{"compound": "C4H6N6O3", "space_group": "C2/c, monoclinic", "system": "at 1 GPa", "method": "r2SCAN+D3(BJ)-ATM", "average volume per atom [Å³ per atom]": 8.9, "measured": "C4H6N6O3 (C2/c) at ambient pressure: volume = 9.76 Å³/atom (100 K, diffraction)"}
{"compound": "V7Mo", "space_group": "P4/mmm, tetragonal", "method": "r²SCAN", "average volume per atom [Å³ per atom]": 13.5}